DFT results

ordered SrZr0.5Ti0.5O3 (Pmm2) by GGA-PBEsol -> average volume per atom 13 Å3/atom
intermetallic LiAg2 (P-62m), -2.4% [1-100] uniaxial strain by GGA-PBE -> average volume per atom 17 Å3/atom
Cd6S3Se2Te (P3m1) by Stillinger-Weber (force field) -> average volume per atom 27 Å3/atom
hafnium niobium oxide Hf3NbO8 (Pm-3m), (001) in-plane biaxial strain of +1.5% by PET-OMat-S (machine-learned potential) -> average volume per atom 11 Å3/atom
wurtzite InP (P63mc) by PET-MAD-S 1.6+D3(BJ) (machine-learned potential) -> average volume per atom 25 Å3/atom [experiment: InP (F-43m): volume = 25.03 Å³/atom (diffraction)]
intermetallic MgPtAgGa (F-43m) by GGA-PBEsol -> average volume per atom 16 Å3/atom
Ge3SeTe2 (C2/m), at 2 GPa by GGA-PBEsol -> average volume per atom 23 Å3/atom
Mg2Pb (Fm-3m) by GGA-PBEsol -> average volume per atom 27 Å3/atom [experiment: volume = 26.38 Å³/atom (293 K, diffraction)]
ordered In0.25Ga0.5Al0.25Sb (Pmm2), at p = 4 GPa by PET-OMat-S (machine-learned potential) -> average volume per atom 29 Å3/atom
ordered ZrS1.5Se0.5 (P3m1) by PET-OMat-S+D3(BJ) (machine-learned potential) -> average volume per atom 22 Å3/atom
Ti2CrN3 (Immm) by MACE-MPA-0 (machine-learned potential) -> average volume per atom 9 Å3/atom
Y2VP2O2 (P-6m2), at 2.5 GPa by GGA-PBE -> average volume per atom 17 Å3/atom
intermetallic TiTaCoAl (Pmmm) by GGA-PBE -> average volume per atom 15 Å3/atom
Hf3TiAl2C2 (P3m1), +0.75% biaxial strain in the (10-10) plane by r²SCAN -> average volume per atom 16 Å3/atom
PtNiSi2 (Pmn21), -3.6% biaxial strain in the (010) plane by PET-OMAD-S (machine-learned potential) -> average volume per atom 13 Å3/atom
ordered Cd0.25Zn0.75O (P1), ordering with P1 symmetry, 42% of pairs unlike by MACE-MPA-0+D3(BJ) (machine-learned potential) -> average volume per atom 13 Å3/atom
Al4NPAs2 (Cm), (001) in-plane biaxial strain of +3% by GFN1-xTB (tight binding) -> average volume per atom 20 Å3/atom
intermetallic Nb2VRe (P2/m), +2% [010] uniaxial strain by GGA-PBEsol -> average volume per atom 16 Å3/atom
Si3GeSn2 (Imm2) by GFN1-xTB (tight binding) -> average volume per atom 26 Å3/atom
CdHg2S3 (P3m1) by Stillinger-Weber (force field) -> average volume per atom 25 Å3/atom
hafnium vanadium niobium nitride HfVNb2N4 (Pmm2) by GGA-PBEsol -> average volume per atom 10 Å3/atom
ordered Ge0.25Si0.75O2 (C2), (001) in-plane biaxial strain of +1% by GGA-PBEsol -> average volume per atom 15 Å3/atom
ordered Ba0.5Sr0.5HfO3 (Fm-3m) by GGA-PBEsol -> average volume per atom 14 Å3/atom
intermetallic La2Pd2ZnSn (Pc), (100) in-plane biaxial strain of -1.2% by PET-OMAD-S (machine-learned potential) -> average volume per atom 23 Å3/atom
RbCeOSe (Pmm2), +3.6% biaxial strain in the (001) plane by SevenNet-l3i5 (machine-learned potential) -> average volume per atom 35 Å3/atom
SnC2Si9 (P3) by GFN1-xTB (tight binding) -> average volume per atom 18 Å3/atom
intermetallic Nd2Fe15Al2 (R-3m) by GGA-PBE -> average volume per atom 14 Å3/atom
IrPtGeSi (Pmn2_1), -1% [010] uniaxial strain by GGA-PBEsol -> average volume per atom 15 Å3/atom
Zr2Sr2OSe5 (Amm2), at p = 1.5 GPa by SevenNet-l3i5+D3(BJ) (machine-learned potential) -> average volume per atom 24 Å3/atom
Sb2AlP2As (I-4m2) by GGA-PBEsol -> average volume per atom 26 Å3/atom
intermetallic Ir4Cd (R-3m), (0001) in-plane biaxial strain of -0.75% by PET-OMat-S (machine-learned potential) -> average volume per atom 15 Å3/atom
Co3MoGeSi3 (R3), at p = 2 GPa by GGA-PBE -> average volume per atom 12 Å3/atom